Simulation summary

| Compound | Symmetry | System | Theory | Volume [Å³ per atom] | experiment |
|---|---|---|---|---|---|
| rock-salt NdS | - | uniaxially strained by -1.2% along [001] | SCAN | 24 | unstrained NdS (Fm-3m): volume = 23.33 Å³/atom (diffraction) |
| Sn2CdPb3Se6 | No. 65 | - | DFT-r2SCAN | 28 | - |
| Al2CuO2S2 | No. 74 | uniaxially strained by +1.5% along [010] | DFT-PBEsol | 13 | - |
| ZnSnO2 | No. 99 | - | rev-vdW-DF2 | 17 | - |